Computed values

Measurements on bulk Bi (R-3m) find a smallest direct gap of 0.01 eV (semimetal, gap at L point, approximate).
Task: estimate the optB88-vdW result for the (11-20) surface of rhombohedral Bi (R-3m) (9.2 Å film).
Answer: calculated electronic band gap 0.0 eV

Task: estimate the optB88-vdW result for ReMoS₂Te₂ (P3m1).
Answer: DOS within ~0.4 eV of EF 0.420 states/eV per atom

Experiment gives Ta (bcc, Im-3m) a mean surface energy of 2.8 J/m².
Task: estimate the DFT (PBE) result for the (110) body-centered cubic tantalum surface (slab thickness = 11.7 Å).
Answer: surface energy σ 2.3 J m-2

Task: estimate the DFT-LDA result for Sn substituting for Al in IrCu6Al (R-3m) (1 in 4).
Answer: substitution energy E_sub 1.0 eV

Q: What does DFT-LDA give for NbWTe4 (Cm)?
A: The DOS within ~0.2 eV of EF is 0.526 states/eV per atom.

Q: What does r²SCAN+rVV10 give for a two-dimensional (2D) nanosheet of W₄S₃O₅ (Cm) (thickness 1 layer)?
A: The hole effective mass mh* harmonically averaged over directions is 1.141 m_0.

Task: estimate the r2SCAN meta-GGA result for Sb_Ru in four-layer hexagonal barium ruthenate (1 of 8 replaced).
Answer: DOS within ~0.4 eV of EF 0.517 states/eV per atom

Task: estimate the optB88-vdW result for Zn_Al (site 2 of 3) in Ga₃Al₃N₅P (P3m1) (1 of 9 replaced).
Answer: DOS within ~0.4 eV of EF 0.039 states/eV per atom

Task: estimate the HSE06@PBE result for Ga₂AlAs₃ (Imm2).
Answer: calculated largest Eg near the Fermi energy 1.627 eV and calculated ε(lowest unoccupied) − ε(highest occupied) 1.627 eV

Task: estimate the PBE+D3(BJ) result for a two-dimensional (2D) nanosheet of W₃S₄Se₂ (Cm) (N = 2 layers).
Answer: calculated electronic band gap 1.2 eV

Task: estimate the DFT-LDA result for the (010) Tl₂BiSbSe₄ surface (C2/m) (slab thickness = 10.5 Å) (remark: doubtful: it includes the strain energy of another functional's geometry).
Answer: surface energy σ 0.6 J m-2

Task: estimate the PET-MAD-S 1.6+D3(BJ) (machine-learned potential) result for a two-dimensional (2D) nanosheet of Sb₂Se₃ (antimony selenide) (Pnma) (N = 3 layers).
Answer: cleavage energy 0.4 J m-2

Task: estimate the DFT (PBEsol) result for Si5GeN8 (I-4).
Answer: static dielectric constant κ 10

Q: What does r2SCAN meta-GGA give for neutral V_Au in B2 AuZn (Pm3̄m) (supercell of 32 atoms)?
A: The DOS within ~0.4 eV of EF is 0.238 states/eV per atom.

Task: estimate the r2SCAN meta-GGA result for the (010) Ag₂Ni₃Sn₂ surface (Cm) (slab thickness = 6.0 Å).
Answer: DOS within ~0.2 eV of EF 0.673 states/eV per atom

When CdTe (P63mc) is measured, the band gap is 1.47 eV (film, UV-Vis absorption).
Q: What does HSE06@PBE give for the (10-10) surface of wurtzite CdTe (P63mc) (8.1 Å film)?
A: The calculated minimum direct energy gap is 2.012 eV.

Task: estimate the PW91 result for AgCuIn4 (I422).
Answer: DOS within ~0.4 eV of EF 0.373 states/eV per atom

Task: estimate the PBEsol+D3(BJ) result for the (110) InGa₂N₃ surface (Cmc2₁) (slab thickness = 9.9 Å).
Answer: electron affinity χ 4.5 eV

Task: estimate the DFT (PBEsol) result for ordered W₀.₅Mo₀.₅O₂ (Cmmm).
Answer: calculated electronic band gap 0.0 eV

Task: estimate the MACE-MPA-0 (machine-learned potential) result for neutral V_C in ordered Ge₀.₅SiSn₀.₅C (I4̄m2) (30-atom supercell, referenced to the pure elements) (remark: doubtful: it relaxed to a cell whose proportions differ from the given one's by over 8%).
Answer: formation energy 0.1 eV

Measurements on Tc (P63/mmc) find a volume of 14.30 Å³/atom (diffraction).
Q: What does MACE-MPA-0 (machine-learned potential) give for hexagonal close-packed technetium?
A: The volume is 15 A^3/atom.

Task: estimate the SevenNet-l3i5 (machine-learned potential) result for a neutral Sb vacancy in CoSb3 (Im-3) (32-atom cell, Sb-rich).
Answer: formation energy 2.1 eV

Task: estimate the MACE-MPA-0 (machine-learned potential) result for B2 MgRh.
Answer: formation enthalpy -0.5 eV per atom

Q: What does DFT (PBEsol) give for the (112̄0) ordered In₀.₅Al₀.₅As surface (P3m1) (slab thickness = 8.3 Å)?
A: The surface energy σ is 0.6 J m-2.

In the lab, GeO2 (amorphous) shows an optical gap of 5.6 eV (absorption edge, fused glass).
Task: estimate the HSE03 result for alpha-cristobalite GeO2 (P41212).
Answer: calculated electronic band gap 4.7 eV

Q: What does PBE+D3(BJ) give for a two-dimensional (2D) nanosheet of ordered GeAs₀.₅P₀.₅ (Cm) (thickness 1 layer)?
A: The cleavage energy is 0.5 J m-2.

Task: estimate the DFT-LDA result for As_Sn in zinc blende Sn₀.₅Si₀.₅ (1 of 16 replaced) (remark: doubtful: it includes the strain energy of another functional's geometry).
Answer: substitution energy E_sub 0.6 eV

When the (110) surface of GaP (F-43m) is measured, the surface energy is 0.94 J/m² ((110) face, fracture energy, fracture experiments).
Q: What does PET-OMat-S+D3(BJ) (machine-learned potential) give for the (110) facet of GaP (gallium phosphide) (slab thickness = 9.7 Å)?
A: The surface energy σ is 1.0 J m-2.

Task: estimate the rev-vdW-DF2 result for a two-dimensional (2D) nanosheet of TiPtSe₃Te (Cm) (thickness 1 layer) (remark: doubtful: it includes the strain energy of another functional's geometry).
Answer: formation enthalpy -0.6 eV per atom

When PbO (phase not stated) is measured, the density is 9.53 g/cm³.
Q: What does PBE+D3(BJ) give for PbO (lead(II) oxide) (Pmn2₁)?
A: The lattice parameter a is 3.532 angstrom, the length of lattice vector b is 5.960 angstrom, the c-axis length is 3.603 angstrom, the volumetric mass density is 9.772 g/cm^3, the nearest-neighbor distance averaged over all atoms is 2.248 angstrom and the average layer spacing d_avg is 5.960 angstrom.

Task: estimate the r2SCAN meta-GGA result for a neutral Nb vacancy in Nb2CAl MAX phase (P63/mmc) (32-atom cell).
Answer: DOS within ~0.4 eV of EF 0.368 states/eV per atom

Q: What does DFT (PBEsol) give for Na₆CdBr₈ (Fm3̄m)?
A: The volume is 28 A^3/atom.